Calculated properties

At the TPSS level, Ag3PSe4 (P-43m) shows a volume of 25.8 Å3/atom.
According to HSE, Cu2CoSiS4 (I-42m) (remark: not the ground state) has a volume of 18.1 Å3/atom. Measurements on Cu2CoSiS4 (I-42m) find a volume of 17.87 Å³/atom (diffraction).
At the optPBE-vdW level, Nb2Rh2In (I4/mmm) shows a volume of 17.3 Å3/atom.
At the r²SCAN level, VSn (I4/mmm) shows a volume of 19.0 Å3/atom.
According to r²SCAN, NaAgS (P4/nmm) has a volume of 19.6 Å3/atom.
At the GGA-PBEsol level, LiH (R3m) shows a volume of 8.0 Å3/atom. Experiment gives LiH (Fm-3m) a volume of 8.45 Å³/atom (diffraction).
At the rVV10 level, HfV2S4Se2 (P-3m1) shows a volume of 20.7 Å3/atom.
According to HISS, Ir5Ni (P4/mmm) has a volume of 13.3 Å3/atom.